Calculations on MnPb2 [I4/mcm, No. 140] (+3% shear strain between [110] and [001]) with r²SCAN yield a theoretical band gap of 0.00 eV.
With LDA, we obtain for Ga2Se2Te [R-3m, No. 166] (+0.5% biaxial strain in the (0001) plane) (remark: without LO-TO splitting) a highest zone-center phonon of 228 cm-1.
With GGA-PBEsol, we obtain for Cd3Se2Te [Imm2] a lowest optical phonon at the zone centre (negative if imaginary) of 36.72 cm⁻¹.
With HSE06, we obtain for Hf3ZnCd2Ga6 [C2/m, No. 12] a formation energy of -0.33 eV/atom.
With vdW-DF, we obtain for Ag2Cu3Al2 [C2/m, No. 12] (-2% uniaxial strain along [001]) a density of states within about 0.2 eV of the Fermi level of 0.270 states/eV per atom, an energy relative to the unstrained cell of 0.584 meV/atom and a uniaxial stress, positive in tension of -0.310 GPa.
Calculations on Cu2Al [P21/m, No. 11] with r²SCAN (remark: without LO-TO splitting) yield a highest zone-center phonon of 333 cm-1.
Calculations on Cu2InAlTeSe3 [P1] with GGA-PBEsol yield a shear modulus (Hill average) of 24.72 GPa, a Young's modulus (Hill average) of 65.67 GPa, a Poisson's ratio (Hill average) of 0.328, a longitudinal speed of sound in a polycrystal of 4.195 km/s and a transverse speed of sound in a polycrystal of 2.122 km/s.
Calculations on Ba3NiO4 [R-3c, No. 167] (-2.4% uniaxial strain along [11-20]) with HSEsol yield a largest spin moment on one atom of 1.473 μB, an energy relative to the unstrained cell of 3.919 meV/atom and a uniaxial stress, positive in tension of -3.041 GPa.
With r2SCAN+SOC, we obtain for Ir6Zn3AlGa2 [Immm, No. 71] a formation energy of -0.46 eV/atom.
With LDA, we obtain for ZrCu2Zn [Fm-3m, No. 225] a density of states within about 0.2 eV of the Fermi level of 0.308 states/eV per atom and a mean Fermi velocity of 5.746 10⁵ m/s.
Calculations on SrZn2AlSi [I4mm, No. 107] with WC (remark: doubtful: it includes the strain energy of another functional's geometry) yield a formation energy of -0.31 eV/atom.
With HSE06, we obtain for Ta2GaC MAX phase [P63/mmc, No. 194] (+1.2% uniaxial strain along [1-100]) a density of states within about 0.2 eV of the Fermi level of 0.311 states/eV per atom, an energy relative to the unstrained cell of 2.021 meV/atom and a uniaxial stress, positive in tension of 3.533 GPa.
With LDA, we obtain for W2IrRu [P4/mmm] a lowest optical phonon at the zone centre (negative if imaginary) of 111.1 cm⁻¹.
Calculations on Sr3SSe2 [P-3m1] (+0.5% uniaxial strain along [1-100]) with HSE06 yield a lattice constant a of 4.392 Å, a lattice constant c of 10.71 Å, a density of 4.213 g/cm³, a mean distance to the nearest neighbour of 3.085 Å, a shortest distance from S to its first shell of neighbours of 3.051 Å and a longest distance from S to its first shell of neighbours of 3.059 Å.
With HSE06, we obtain for CaYRh2 [P4/mmm, No. 123] a theoretical band gap of 0.00 eV.
Calculations on RbC2N2Br [C2/m] (on the lattice of KC2N2Br) with GGA-PBEsol yield a mean distance to the nearest neighbour of 1.597 Å and a mean distance from the Rb site to its 6 nearest neighbours of 2.874 Å.
Calculations on beta-TiCu3 (-1.5% uniaxial strain along [100]) with GGA-PBEsol (remark: without LO-TO splitting) yield a highest zone-center phonon of 284 cm-1.
With r²SCAN, we obtain for Zn2Sn2As3Sb [C2, No. 5] (-1.6% biaxial strain in the (001) plane) a lowest optical phonon at the zone centre (negative if imaginary) of 57.94 cm⁻¹.
With GGA-PBEsol, we obtain for In3AlGaSb5 [Cm] a longitudinal speed of sound in a polycrystal of 3.788 km/s, a transverse speed of sound in a polycrystal of 2.096 km/s and an elastic Debye temperature of 218.6 K.
Calculations on α′-Ag3In (-0.5% uniaxial strain along [111]) with PET-OMAD-S (machine-learned potential) yield a lowest optical phonon at the zone centre (negative if imaginary) of 89.71 cm⁻¹.
With GGA-PBEsol, we obtain for Ga5N2As2Sb [R3m, No. 160] (-1% biaxial strain in the (0001) plane) (remark: doubtful: differences from other cells or methods may come from unequal k-meshes, smearings or other settings; without LO-TO splitting) a highest zone-center phonon of 591 cm-1.
Calculations on SeO2 [Fdd2, No. 43] with r²SCAN (remark: without LO-TO splitting) yield a highest zone-center phonon of 847 cm-1.
Calculations on BaNi2Cd [R-3m] with WC yield a density of states within about 0.2 eV of the Fermi level of 0.674 states/eV per atom and a mean Fermi velocity of 4.463 10⁵ m/s.
Calculations on BeHgCdSe3 [Imm2, No. 44] with r²SCAN yield a formation energy of -0.58 eV/atom.
Calculations on MgGaAlS3Te [P1] with PET-OMAD-S+D3(BJ) (machine-learned potential) yield a formation energy of -0.94 eV/atom.
Calculations on FrKI2 [R-3m, No. 166] (-1.5% biaxial strain in the (0001) plane) with GGA-PBEsol yield a volume of 49.8 Å³/atom.
With rev-vdW-DF2, we obtain for MgGeO3 ilmenite (-3% biaxial strain in the (10-10) plane) a theoretical band gap of 4.42 eV. Measurements on unstrained MgGeO3 (Pbca) find an optical gap of 5.68 eV (polycrystal, 295 K, diffuse reflectance).
With HSE06, we obtain for CoNiCuSn2 [P3m1] a formation energy of 0.03 eV/atom.
Calculations on Hf2Bi [I4/mmm, No. 139] with GGA-PBEsol yield a volume of 22.8 Å³/atom.
With GGA-PBEsol, we obtain for AlO [Imm2, No. 44] a static dielectric constant of 7.2.
With GGA-PBEsol, we obtain for Ga2SiS [I-42d, No. 122] (+2% uniaxial strain along [100], other dimensions held) (remark: without LO-TO splitting) a highest zone-center phonon of 393 cm-1.
With mBEEF, we obtain for SrH2CdO2Cl2 [P3m1] an electron effective mass of 0.54 m_e.